Formula; Symmetry; System; Method; Remark; Mean atomic volume [A^3/atom]; measured
tungsten phosphide; P-6m2; at 2.5 GPa; optB86b-vdW; -; 14.4; WP (Pnma) at ambient pressure: volume 14.39 Å³/atom (diffraction)
GaO7ScSi2; C2; -; r²SCAN; -; 10.8; -
rock-salt HfN; Fm-3m; at 3 GPa; LDA; -; 11.0; HfN (Fm-3m) at ambient pressure: volume 11.53 Å³/atom (diffraction)
AlInNa2; F-43m; -; GGA-PBEsol; -; 22.4; -
AgBSi; P63/mmc; at 2.5 GPa; optB86b-vdW; -; 13.8; -
In5PAs4; Cm; -; GFN1-xTB (tight binding); -; 27.8; -
AsGaInP; R3m; -; PET-OMat-S (machine-learned potential); -; 25.2; -
KLaS4Si; P21/m; -1.2% biaxial strain in the (001) plane; vdW-DF-C09; -; 24.0; -
GePt6Si2; P31m; at 2 GPa; MS2; doubtful; 14.5; -
GeO2; P6422; -; LAK; -; 16.6; GeO2 (P42/mnm): volume 9.23 Å³/atom (diffraction)
CuOSY; Pmm2; +0.8% biaxial strain in the (001) plane; MACE-MPA-0 (machine-learned potential); -; 17.4; -
Ba2CaReS6; I4/m; -2% uniaxial strain along [001]; PET-OMAD-S (machine-learned potential); -; 23.8; -